Computed values

DFT (PBEsol) run on V₁₁Mn [Immm] finished: volume = 13 Å³/atom
HSE06+D3(BJ) run on As₂OS₂ [P4/nmm] finished: volume = 16 Å³/atom
rVV10 run on CSe₂ (carbon diselenide) [P4₂/mnm], P42/mnm starting geometry finished: volume = 30 Å³/atom
SevenNet-l3i5 (machine-learned potential) run on CuNbO₃ [C2/m] finished: volume = 15 Å³/atom; vs experiment: volume = 13.54 Å³/atom (diffraction)
DFT (PBEsol) run on ordered Zr₀.₇₅Ti₀.₂₅S₂ [Cmmm] finished: volume = 22 Å³/atom
bond-order (force field) run on ordered Cd₀.₅Zn₀.₅Te [Aem2] finished: volume = 31 Å³/atom
SevenNet-0 (machine-learned potential) run on FeCo₂PtN [P4/mmm], -1% biaxial strain parallel to (001) finished: volume = 11 Å³/atom
DFT (PBEsol) run on TiPtSi₂ [Pmmm] finished: volume = 14 Å³/atom
r2SCAN+rVV10 run on Ge2SeTe [Pmn21], +2.4% biaxial strain in the (010) plane finished: volume = 27 Å³/atom
DFT (PBEsol) run on Fe₂Ni₇ [P-62m], +2.4% biaxial strain parallel to (10-10) finished: volume = 11 Å³/atom
DFT (LDA) run on PbO (plumbous oxide) [Fm-3m] finished: volume = 17 Å³/atom; vs experiment: PbO (P4/nmm): volume = 19.83 Å³/atom (295 K, diffraction)
DFT (r2SCAN) run on InGaAl2N3P [Ima2] finished: volume = 14 Å³/atom
LAK run on Sr₂SbTaO₆ [R-3], at 6 GPa finished: volume = 14 Å³/atom
PET-OMat-S (machine-learned potential) run on HfNiGe [P-62m] finished: volume = 15 Å³/atom
DFT (PBEsol) run on Fe₇Ni₂ [P-3m1], +3.6% biaxial strain parallel to (0001) finished: volume = 12 Å³/atom
DFT (r2SCAN) run on Bi₂RuAlO₆ [R-3], +1% biaxial strain parallel to (0001) finished: volume = 12 Å³/atom
hybrid DFT (HSE06) run on Si₂CN₄ [Aea2], +1% uniaxial deformation along [010] finished: volume = 13 Å³/atom
hybrid DFT (HSE06) run on Al₆N₅As [R3], +0.5% biaxial strain parallel to (0001) finished: volume = 12 Å³/atom
TPSS run on Hf₂ZrPbO₈ [P-42m] finished: volume = 11 Å³/atom
DFT (r2SCAN) run on W₃MoCu₂Co₁₀ [P4/mmm] finished: volume = 12 Å³/atom
DFT (r2SCAN) run on Ti₄AlN₃ [P6₃/mmc], +3% biaxial strain parallel to (10-10) finished: volume = 12 Å³/atom; vs experiment: unstrained Ti4AlN3 (P63/mmc): volume = 11.33 Å³/atom (diffraction)
DFT (r2SCAN) run on HfTaSi [P-62m] finished: volume = 17 Å³/atom
DFT (PBEsol) run on Ti₅Se₄ [I4/m], at 2.5 GPa finished: volume = 17 Å³/atom
DFT (r2SCAN) run on CaWMnP2 [I-4m2] (remark: doubtful: it relaxed to a cell whose proportions differ from the given one's by over 8%) finished: volume = 18 Å³/atom